Benchmark for (I2)(AsF6) (C2/m)

Volume. Experiment gives 19.58 Å³/atom (diffraction). Calculations give 18.95 Å³/atom with r2SCAN+rVV10.